Computed values

Within EAM (force field), Pt3Au (C2/c) is found to have a V/N of 16.2 Å³ per atom.

BaGa3Au2 (P-3m1) was studied in DFT (LDA), where its V/N equals 21.2 Å³ per atom.

HfGeSi2O8 (I-4m2) was studied in DFT (r2SCAN), where its V/N equals 10.0 Å³ per atom.

Within DFT-PBE, Li3Cd (Pm-3m) is found to have a V/N of 18.6 Å³ per atom.

Within PET-OMat-S (machine-learned potential), Sn3MoO8 (Immm) is found to have a V/N of 12.4 Å³ per atom.

Within DFT-PBEsol, Fe2Si (Fmmm) is found to have a V/N of 10.4 Å³ per atom.

Within MACE-MPA-0 (machine-learned potential), Al3AsN2 (Cmc21) is found to have a V/N of 13.7 Å³ per atom.

Ge3SnSi2N8 (Pm) was studied in r2SCAN+D3(BJ), where its V/N equals 12.3 Å³ per atom.

Zr2CSn MAX phase (P63/mmc) was studied in DFT-PBE, where its V/N equals 18.2 Å³ per atom.

TiTa2 (P-3m1) was studied in SevenNet-0 (machine-learned potential), where its V/N equals 17.9 Å³ per atom.

SnGe2CSi8 (Cm) was studied in DFT-PBE, where its V/N equals 20.0 Å³ per atom.

Within DFT-PBE, InP is found to have a V/N of 26.3 Å³ per atom. Experiment gives it a volume of 25.27 Å³/atom (diffraction).

InB3P2Sb2 (Pm) was studied in DFT-PBE, where its V/N equals 18.1 Å³ per atom.

BaSrTi2O6 (I4mm) was studied in rigid-ion Morse (force field) (remark: doubtful), where its V/N equals 12.5 Å³ per atom.

HfZrN2Br2 (Pmm2) was studied in PBE+D3(BJ), where its V/N equals 21.2 Å³ per atom.

Within DFT (r2SCAN), Ca10ZnCdO12 (C2/m) is found to have a V/N of 13.5 Å³ per atom.